DFT results

LAK gives OsAl2 (space group I4/mmm) a unit-cell edge length a of 3.169 Å and a cell parameter along the c axis of 8.316 Å. As measured, it has a = 3.162, c = 8.302 Å.

hybrid DFT (HSE06) gives orthorhombic perovskite ScLaO3 an average volume per atom of 13.2 Å³/atom. Experiment gives it a volume of 13.31 Å³/atom (diffraction).

GLLB-SC gives chalcopyrite AlCuSe2 (on the r2SCAN structure) a computed smallest valence-to-conduction band separation at the same k-point of 2.54 eV. As measured, it has a band gap of 2.61 eV (diffuse reflectance).

r2SCAN+D4 gives gamma-CuBr (space group No. 216) a compression modulus of 52 GPa. Experiment gives it a bulk modulus of 36.6 GPa (powder, high-pressure neutron diffraction).

PBE0 gives pyrite-type ZnS2 (on the r2SCAN structure) a computed smallest valence-to-conduction band separation at the same k-point of 3.58 eV.

r2SCANh predicts that Ta5Ge3 (space group No. 140) has a unit-cell edge length a of 6.614 Å and a cell parameter along the c axis of 12.006 Å. When it is measured, a = 6.599, c = 12.01 Å (α).

DFT (r2SCAN) gives Hg3AsS4Br (space group P63mc) an atomisation energy per atom of 2.20 eV per atom.

optB86b-vdW predicts that α-CoI2 (remark: in its own antiferromagnetic order) has a net magnetization of 0.00 Bohr magnetons per atom.

TASK gives SmK3As2S8 (space group No. 15) (on the r2SCAN+rVV10 structure) (remark: 4f levels left out) a computed VBM–CBM gap of 2.68 eV. Experimentally, it has a band gap of 2.2 eV (UV/vis/NIR spectroscopy).

r2SCANh predicts that InTbO3 (space group No. 185) has an average volume per atom of 14.0 Å³/atom. As measured, it has a volume of 14.14 Å³/atom (273 K, diffraction).

HSEsol predicts that KNb3O8 (space group Cmcm) has a computed smallest valence-to-conduction band separation at the same k-point of 4.30 eV.

PBE+D3 predicts that demicheleite-(Cl) (BiSCl) has a ΔEf of -0.76 eV per atom. In the lab, BiSCl (Pnma) shows a formation enthalpy of -208 kJ/mol (give or take 0.023, at 298 K, from decomposition pressures).

r2SCAN+rVV10 predicts that 1T-SnS2 (remark: the highest polar mode's) has a zone-centre transverse optical phonon frequency of 344 cm^-1.

DFT (r2SCAN) gives Gd5Si3 (space group P63/mcm) an average volume per atom of 25.6 Å³/atom. When it is measured, the volume is 25.19 Å³/atom (diffraction).

hybrid DFT (HSE06) gives Pb3Zr5 (space group No. 193) a unit-cell edge length a of 8.590 Å and a cell parameter along the c axis of 5.843 Å. As measured, Pb3Zr5 (P63/mcm) has a = 8.53 Å (Mn5Si3 type).

PBE0 gives La3LuSe6 (space group Pnnm) (on the r2SCAN+rVV10 structure) a computed VBM–CBM gap of 1.66 eV. In the lab, it shows a band gap of 1.26 eV (powder, diffuse reflectance).

DFT (r2SCAN) predicts that K2ZnSn2Se6 (space group P4/ncc) has an atomisation energy per atom of 3.12 eV per atom.

SCAN predicts that B2 TlBr has an average volume per atom of 31.4 Å³/atom. Experiment gives it a volume of 31.52 Å³/atom (diffraction).

DFT (r2SCAN) predicts that AlB2-type NbB2 (space group P6/mmm) has a ΔEf of -0.76 eV per atom. Experimentally, it has a formation enthalpy of -255.9 kJ/mol (298 K, fluorine bomb calorimetry).

DFT-PBE predicts that BeTe (space group No. 216) has a high-frequency relative permittivity of 7.41. As measured, BeTe (F-43m) has an electronic permittivity of 6.9.

HLE17 predicts that CsCuS6 (space group P-1) (on the r2SCAN+rVV10 structure) has a computed smallest valence-to-conduction band separation at the same k-point of 1.45 eV. In experiments on CsCuS6 (P-1), the band gap is 2.2 eV.

hybrid DFT (HSE06) predicts that hambergite (Be2BO4H) has a static relative permittivity of 4.6.

vdW-DF3-opt2 gives FeBr2 (space group No. 164) (remark: in its own antiferromagnetic order) a net magnetization of 0.00 Bohr magnetons per atom. In experiments on FeBr2 (P-3m1), the saturation moment per atom is 1.416 μB (in a saturating field, 4.2 K, magnetization above the metamagnetic transition at 3.15 T).

r2SCAN+rVV10 predicts that ferroelectric TaLiO3 (space group No. 161) has a speed of sound for longitudinal waves of 5.94 km/s, a vT of 3.56 km/s and a TD of 537 K. Measurements on TaLiO3 (R3c) find a longitudinal speed of sound of 6.19 km/s (acoustic velocity for backward Brillouin scattering), a transverse speed of sound of 3.514 km/s (trigonal, 298 K, Hill average of single-crystal elastic constants) and a Debye temperature of 452 K (single crystal, diffraction).

HISS gives Sn2K2S5 (space group No. 15) (on the r2SCAN+rVV10 structure) a computed smallest valence-to-conduction band separation at the same k-point of 2.99 eV.

rVV10 gives C15 Cr2Nb a net magnetization of 0.00 Bohr magnetons per atom.

PBE0 predicts that spinel Sn3N4 (space group No. 227) has an average volume per atom of 13.0 Å³/atom.

OFR2 predicts that GaBr3 (space group No. 14) has an average volume per atom of 32.0 Å³/atom. In experiments on GaBr3 (P21/c), the volume is 32.76 Å³/atom (diffraction).

DFT-PBE predicts that chalcopyrite GaAgTe2 has an average volume per atom of 31.6 Å³/atom. As measured, it has a volume of 29.51 Å³/atom (diffraction).

RPBE gives Cr (space group No. 229) a compression modulus of 139 GPa. As measured, it has a bulk modulus of 162 GPa (bcc, single crystal, 300 K, adiabatic).

r2SCAN+rVV10 predicts that Heusler SnMnRh2 has a spin magnetic moment of Rh of 0.52 μB and a spin magnetic moment of Mn of 3.99 μB.

DFT (r2SCAN) gives Fe2SiO4 olivine a computed VBM–CBM gap of 0.41 eV.